{"compound": "RaSiO3", "space_group": "P212121", "method": "G0W0@r2SCAN", "quasi-particle gap from single-shot GW [eV]": 6.91}
{"compound": "SrSi7N10", "space_group": "Pc", "method": "G0W0@r2SCAN", "quasi-particle gap from single-shot GW [eV]": 6.04}
{"compound": "hexagonal InGaO3", "method": "G0W0@r2SCAN", "quasi-particle gap from single-shot GW [eV]": 3.72, "lab value": "InGaO3 (β-Ga2O3 type, C2/m): band gap = 3.3 eV (approximate)"}
{"compound": "pyrochlore Nd2Zr2O7", "method": "G0W0@r2SCAN", "remark": "4f levels left out", "quasi-particle gap from single-shot GW [eV]": 5.58}
{"compound": "Mg2Al2Se5", "space_group": "P-3m1", "method": "G0W0@r2SCAN", "quasi-particle gap from single-shot GW [eV]": 2.79}
{"compound": "Y2(CN2)3", "space_group": "R-3c", "method": "G0W0@r2SCAN", "quasi-particle gap from single-shot GW [eV]": 6.34}
{"compound": "BaPbO2", "space_group": "C2/c", "system": "atoms: as cut, against: Si", "method": "G0W0@r2SCAN", "quasi-particle gap from single-shot GW [eV]": 2.89}
{"compound": "Ba4Zr3O10", "space_group": "I4/mmm", "method": "G0W0@r2SCAN", "quasi-particle gap from single-shot GW [eV]": 5.23}
{"compound": "MgGa2GeN4", "space_group": "I-42m", "method": "G0W0@r2SCAN", "quasi-particle gap from single-shot GW [eV]": 3.79}
{"compound": "Ca11(CN2)2N6", "space_group": "P42/mnm", "method": "G0W0@r2SCAN", "quasi-particle gap from single-shot GW [eV]": 1.97}
{"compound": "PbHg2I6", "space_group": "C2/c", "method": "G0W0@r2SCAN", "quasi-particle gap from single-shot GW [eV]": 2.98}
{"compound": "ordered BeTe0.5Se0.5", "space_group": "I-42d", "method": "G0W0@r2SCAN", "quasi-particle gap from single-shot GW [eV]": 3.59}
{"compound": "Na3BiO4", "space_group": "P2/c", "system": "atoms: as cut, against: water", "method": "G0W0@r2SCAN", "quasi-particle gap from single-shot GW [eV]": 3.31, "lab value": "band gap = 2.61 eV (monoclinic, powder)"}
{"compound": "HoClF2", "space_group": "P42/mnm", "method": "G0W0@r2SCAN", "remark": "4f levels left out", "quasi-particle gap from single-shot GW [eV]": 9.25}
{"compound": "MgSbO2Cl", "space_group": "P21/m", "system": "atoms: as cut", "method": "G0W0@r2SCAN", "quasi-particle gap from single-shot GW [eV]": 5.17}
{"compound": "Ag(C5H5N)(SCN)", "space_group": "P212121", "system": "atoms: as cut", "method": "G0W0@r2SCAN", "quasi-particle gap from single-shot GW [eV]": 4.71}